ScTaO$_3$S (space group P$\bar{1}$, triclinic) by r²SCAN+rVV10 => energy relative to competing phases 61 meV per atom
CuRuO2 (space group P21/m) by r²SCAN+U => D$_{calc}$ 7.18 g/cm^3, energy relative to competing phases 112 meV per atom
AgMg$_2$Ga$_2$NOF$_{12}$ (space group Cm, monoclinic) by r2SCAN => E$_f$ -2.63 eV atom⁻¹
SrPtAs$_2$O$_5$ (space group Cm, monoclinic) by r2SCAN => net magnetization 0.00 μ_B/atom
Heusler Co$_2$FeSi by r2SCAN => bulk modulus K 227 GPa
La$_2$NiSnS$_6$ (space group P2$_1$/c, monoclinic) by r²SCAN+rVV10 => D$_{calc}$ 4.94 g/cm^3, energy relative to competing phases 69 meV per atom, atomization energy per atom 5.02 eV atom⁻¹
LaFeGe (space group P$\bar{6}$m2, hexagonal) by r2SCAN => D$_{calc}$ 6.44 g/cm^3, atomization energy per atom 4.58 eV atom⁻¹, N(E$_F$) 0.515 per eV per atom
silicon dioxide (space group I$\bar{4}$2d, tetragonal) by PBE0 => calculated direct band gap 8.23 eV, D$_{calc}$ 2.99 g/cm^3; vs expt.: SiO2 (P42/mnm): optical gap 8.75 eV (single crystal, 290 K, optical absorption threshold); SiO2 (α): density 2.6 g/cm³
BaAuInO$_4$ (space group I4/mcm, tetragonal) by r2SCAN => V/N 18.3 Å^3/atom
FeIn$_4$Si$_5$ (space group Pmm2, orthorhombic) by r2SCAN => net magnetization 0.01 μ_B/atom
FeCo$_4$Ga (space group C2/m, monoclinic) by derived from the RPA on the volume (on r²SCAN's orbitals) => density (RPA) 8.61 g/cm^3
Li$_5$CaF$_7$ (space group Cmcm, orthorhombic) by r2SCAN => E$_f$ -3.37 eV atom⁻¹
Fe$_3$Ir$_3$Ga$_2$B (space group Fmm2, orthorhombic) by r²SCAN+rVV10 => V/N 12.8 Å^3/atom
BiGeRuO7 (space group C2) by r²SCAN+rVV10 => E$_f$ -1.15 eV atom⁻¹
BiAuO(SO4) (space group P21/c) by r²SCAN+rVV10 => D$_{calc}$ 7.01 g/cm^3, energy relative to competing phases 134 meV per atom, atomization energy per atom 4.09 eV atom⁻¹
CsTlCrGeBr$_6$ (space group F$\bar{4}$3m, cubic) by r²SCAN+rVV10 => D$_{calc}$ 5.12 g/cm^3, atomization energy per atom 3.05 eV atom⁻¹, N(E$_F$) 0.192 per eV per atom